First-principles data

Heusler SnTiCo2 [Fm-3m, #225] by HSE06+D3 → volume 13.4 Å³/atom; vs measured: volume = 13.91 Å³/atom (diffraction)
Lu5Si3 [P63/mcm, #193] by PET-OMATPES (a learned potential that was trained on r2SCAN), at its own relaxed structure and not DFT's → volume 22.3 Å³/atom; vs measured: volume = 22.35 Å³/atom (diffraction)